Mg2Cd2SeTe3 (Amm2)
functional: PET-OMAD-S+D3(BJ) (machine-learned potential)
ΔEf: -0.57 eV/atom

PtSe4 (P21/c)
functional: r²SCAN+D3(BJ)
DOS near EF (about ±0.2 eV): 0.259 states/eV per atom

VAgAl2(110) surface (P4/mmm), 9.7 Å thick film
functional: WC
DOS near EF (about ±0.2 eV): 0.436 states/eV per atom

Fe3Co2Pd (P4/mmm)
functional: r²SCAN+rVV10
magnetic moment: 2.18 Bohr magnetons per atom

Cd3Zn5S4Se4 (P3m1), neutral Se-on-S antisite defect (site 1 of 4), 48-atom supercell, elemental reference states
functional: PET-OMat-S (machine-learned potential)
formation energy: 0.03 eV

V3Co7(100) surface (C2/m), 12.4 Å thick film
functional: DFT (r2SCAN)
remark: doubtful
DOS near EF (about ±0.2 eV): 0.692 states/eV per atom
spin polarization near EF: -55.03 %
maximum spin magnetic moment on a single atom: 1.888 Bohr magnetons

NbCoTe2 (Cmce)
functional: rVV10
mean atomic volume: 23.1 Å^3/atom
measured: volume = 22.05 Å³/atom (diffraction)

Ba2GeSe4 (P2_1/m), Sn replacing Ge, 1-in-4 replacement
functional: hybrid DFT (HSE06)
calculated largest Eg near the Fermi energy: 2.389 eV
calculated energy of the lowest unoccupied state relative to the highest occupied state: 2.389 eV

CdZn4Se4Te(010) surface (Imm2), 6.2 Å thick film
functional: hybrid DFT (HSE06)
calculated lowest direct band-gap energy E_dir: 1.920 eV

Mn2Fe4CoNi4Pd (Pmm2)
functional: hybrid DFT (HSE06)
magnetic moment: 2.02 Bohr magnetons per atom

Zr6IrSb2 (P-62m)
functional: TPSS
DOS near EF (about ±0.4 eV): 0.820 states/eV per atom

LaPt4Zn (F-43m), Ni replacing Pt, 1-in-16 replacement
functional: DFT (r2SCAN)
substitution energy E_sub: 0.47 eV

Cd2HgTe3(100) surface (Pmn2_1), 9.2 Å thick film
functional: DFT (PBEsol)
electron affinity χ: 4.03 eV

La8Ir3PdAu4 (R-3m), neutral Pd-on-Au antisite defect (site 1 of 2), supercell size: 32 atoms
functional: r²SCAN+SOC
DOS near EF (about ±0.4 eV): 0.554 states/eV per atom

UFe2Si2(100) surface (I4/mmm), 7.8 Å thick film
functional: SevenNet-0 (machine-learned potential)
surface energy: 1.86 J m⁻²

Pb4S2SeTe (P-1), neutral Li interstitial, 32-atom supercell, elemental reference states
functional: r²SCAN-L
remark: doubtful: it includes the strain energy of another functional's geometry
formation energy: -0.27 eV